Computed values

hexagonal GeSb4Te7 (space group P-3m1), (0001)-plane biaxial strain: -2.4%
functional: r2SCAN+rVV10
lattice constant a: 4.172 Å
unit-cell parameter c: 24.73 Å
crystal density: 6.472 g/cm3
avg. NN distance rNN: 2.984 Å
distance from antimony to the closest atom in its first coordination shell: 2.973 Å
maximum distance from Sb to its first-shell neighbors: 3.160 Å
expt.: unstrained GeSb4Te7 (hexagonal, P-3m1): a = 4.21, c = 23.65 Å; unstrained GeSb4Te7 (trigonal, P-3m1): density = 6.503 g/cm³ (calculated from lattice parameters)

PtHfS2Te2, two-dimensional crystal, uniaxially strained by -0.75% along a shortest lattice vector
functional: GGA-PBE
lattice constant a: 3.696 Å
unit-cell edge length b: 6.278 Å
avg. NN distance rNN: 2.567 Å
thickness between the outermost atoms: 3.794 Å
distance from hafnium to the closest atom in its first coordination shell: 2.546 Å
maximum distance from Hf to its first-shell neighbors: 2.546 Å

PtTe (space group R-3m)
functional: rev-vdW-DF2
lattice constant a: 3.986 Å
unit-cell parameter c: 20.21 Å
crystal density: 11.56 g/cm3
avg. NN distance rNN: 2.621 Å
expt.: a = 3.961, c = 19.815 Å (ZrCl-type rhombohedral, 200 K, hexagonal setting, single crystal x-ray diffraction)

orthorhombic InLaO3
functional: GGA-PBE
lattice constant a: 6.011 Å
unit-cell edge length b: 8.346 Å
unit-cell parameter c: 5.770 Å
crystal density: 6.924 g/cm3
avg. NN distance rNN: 2.232 Å
expt.: a = 5.92, b = 8.2, c = 5.71 Å (polycrystal, 95% dense, powder X-ray diffraction, on the paper's own axes)